Computed values

When rhombohedral BaTiO3 in R3m (+1.6% biaxial strain in the (0001) plane) is calculated with optB86b-vdW+U (remark: doubtful), the energy relative to the unstrained cell is 7.083 meV/atom and the mean in-plane stress, positive in tension is 5.620 GPa.
We ran DFT-r2SCAN on MnN2Na4S in P4/mmm (remark: doubtful) and found that its longest distance from Na to its first shell of neighbours is 2.458 Å.
When Ga2AlPAs2 in Imm2 (-1.2% uniaxial strain along [001]) is calculated with HSE06@PBE, the calculated smallest direct gap is 1.883 eV.
We ran DFT-r2SCAN on intermetallic La3Sn in Pm-3m and found that its volume is 32.1 Å³/atom. Experimentally, it has a volume of 33.65 Å³/atom (diffraction).
We ran DFT-PBE on Ba2ZrPbO6 (barium zirconium lead oxide) in P4/mmm (remark: doubtful) and found that its hole mass (harmonic mean over directions) is 1.463 m_e.
When ordered ReO3-type F6FeZr is calculated with DFT-PBEsol, the magnetic moment is 0.50 μB/atom.
When cubic aluminum arsenide is calculated with GW (G₀W₀@LDA), the calculated smallest direct gap is 2.549 eV. Experimentally, it has a smallest direct gap of 3.13 eV (Gamma-Gamma).
When Al2B5N8Sc in Cm is calculated with DFT-PBEsol, the formation energy is -1.00 eV/atom.